Benchmark for Rb2GdGaSi4O12 (C2/c)

Volume. Calculations give 15.42 Å³/atom with r2SCAN. Measurements give 15.41 Å³/atom (293 K, diffraction).